| Crystal | Symmetry | System | Functional | Calculated VBM–CBM gap [eV] | experiment |
|---|---|---|---|---|---|
| α-ZnLiPO4 | - | - | r2SCANh | 6.0 | - |
| BaLiB9O15 | R-3c | - | r2SCANh | 7.1 | - |
| chalcopyrite AgAlSe2 | I-42d | - | RPBE | 1.2 | band gap 2.55 eV |
| demicheleite-(Br) (BiSBr) | Pnma | geometry from r2SCAN plus rVV10 nonlocal correlation | r2SCANh | 2.8 | band gap 1.88 eV (SbSI type) |
| α-SrSiO3 | C2/c | - | r2SCAN | 5.3 | - |
| scheelite-type MoSrO4 | - | - | optB88-vdW | 3.6 | - |
| chalcopyrite MgSiP2 | I-42d | - | HSE06 | 2.0 | band gap 2.03 eV (chalcopyrite, 298 K, pseudodirect, E perpendicular to c, photoconductivity) |
| EuZnGeS4 | Fddd | - | r2SCANh | 0.4 | EuZnGeS4 (orthorhombic, Fdd2): band gap 2.26 eV (single crystal) |